Simulation summary

| compound | symmetry | system | theory | remark | refractive index | birefringence Δn | experiment |
|---|---|---|---|---|---|---|---|
| wurtzite GaN | P63mc | - | revPBE | of the electrons alone, at long wavelengths | 2.47 | 0.0384 | refractive index = 2.33 (wurtzite, visible range) |
| alpha-Bi<sub>2</sub>Mo<sub>3</sub>O<sub>12</sub> | - | - | r2SCANh | of the electrons alone, at long wavelengths | 2.18 | 0.137 | - |
| BaTi4O9 | Pmmn | - | HSE06+D3 | of the electrons alone, at long wavelengths | 2.18 | 0.0656 | refractive index = 2.38 (orthorhombic, at 589 nm, least principal value) |
| eulytite (Bi<sub>4</sub>Si<sub>3</sub>O<sub>12</sub>) | - | - | DFT-HSE06 | of the electrons alone, at long wavelengths | 1.92 | 0.000 | refractive index = 2.06 (quoted scintillator value) |
| orthorhombic BaDy<sub>2</sub>CuO<sub>5</sub> | #62 | - | DFT-PBEsol | of the electrons alone, at long wavelengths | 2.68 | 0.653 | - |
| rock-salt NaF | Fm-3m | on the r2SCAN structure | r2SCAN with independent particles and G0W0's gap, at 589 nm | - | 1.29 | 0.000 | refractive index = 1.326 (at 589 nm) |
| chalcopyrite ZnSiP<sub>2</sub> | - | - | revPBE | of the electrons alone, at long wavelengths | 3.23 | 0.0213 | refractive index = 3.31 (at 600 nm, in the basal plane, 300 K), size of the birefringence = 0.0065 (at 2066 nm, 77 K) |
| YInO3 | P63cm | - | DFT-PBE | of the electrons alone, at long wavelengths | 2.11 | 0.0471 | - |
| monoclinic BaCuB<sub>2</sub>O<sub>5</sub> | #5 | structure optimized with r2SCAN+U | DFT-HSE06 | on the structure from r²SCAN+U, of the electrons alone, at long wavelengths | 1.71 | 0.181 | - |
| α-Al<sub>2</sub>O<sub>3</sub> | #167 | - | r2SCANh | of the electrons alone, at long wavelengths | 1.73 | 0.00611 | refractive index = 1.76 (sapphire, visible), size of the birefringence = 0.0079 (sapphire, single crystal, at 900 nm) |
| orthorhombic SnSe | #62 | - | PBE+D3 | of the electrons alone, at long wavelengths | 4.76 | 0.646 | refractive index = 3.9 (orthorhombic distorted rock salt, 300 K) |
| aragonite CaCO<sub>3</sub> | #62 | - | r2SCANh | of the electrons alone, at long wavelengths | 1.64 | 0.150 | refractive index = 1.63 (aragonite, at 589 nm, mean of principal indices), size of the birefringence = 0.155 (aragonite, at 589 nm, biaxial, gamma minus alpha) |
| orthorhombic InI | #63 | - | DFT-PBEsol | of the electrons alone, at long wavelengths | 3.34 | 0.348 | - |
| Na2W2O7 | Cmce | - | DFT-PBEsol | of the electrons alone, at long wavelengths | 1.81 | 0.229 | - |
| B3 AlP | - | - | DFT (LDA) | of the electrons alone, at long wavelengths | 2.89 | 0.000 | refractive index = 3 (zincblende, 300 K) |
| zincospiroffite (Zn<sub>2</sub>Te<sub>3</sub>O<sub>8</sub>) | - | structure relaxed with r2SCAN+rVV10 | DFT-r2SCAN | of the electrons alone, at long wavelengths | 2.04 | 0.247 | - |
| zinc-blende CdTe | #216 | - | r2SCAN0 | of the electrons alone, at long wavelengths | 2.56 | 0.000 | refractive index = 2.69 (at 10000 nm, 298 K) |
| cubic NaClO<sub>3</sub> | - | - | DFT (LDA) | of the electrons alone, at long wavelengths | 1.60 | 0.000 | refractive index = 1.5151 (G0_3, at 589 nm) |
| rock-salt BaSe | Fm-3m | on the r2SCAN+D4 structure | DFT-r2SCAN | of the electrons alone, at long wavelengths | 2.18 | 0.000 | refractive index = 2.268 (cubic, at 589 nm, 298 K) |
| bismutocolumbite (BiNbO<sub>4</sub>) | - | - | DFT-PBE | of the electrons alone, at long wavelengths | 2.43 | 0.109 | - |
| K2NiF4-type Sr<sub>2</sub>TiO<sub>4</sub> | - | - | BLYP | of the electrons alone, at long wavelengths | 2.21 | 0.0765 | - |
| NiWO4 | P2/c | - | BLYP | of the electrons alone, at long wavelengths | 2.82 | 0.188 | - |
| perovskite SmScO<sub>3</sub> | - | - | RPBE | of the electrons alone, at long wavelengths | 2.19 | 0.0635 | SmScO3 (Pnma): refractive index = 2.07 (film, ellipsometry at 400 nm) |
| scheelite SrWO<sub>4</sub> | #88 | based on the r2SCAN crystal structure | r2SCAN with independent particles and HSE06's gap, at long wavelengths | - | 1.91 | 0.0303 | refractive index = 1.8807 (scheelite, single crystal, at 632.8 nm, along c, minimum deviation prism) |